Calculated properties

Ti (space group Fm-3m) by r2SCAN -> cell volume per atom 17 Å³/atom [lab value: Ti (P63/mmc): volume = 17.66 Å³/atom (diffraction)]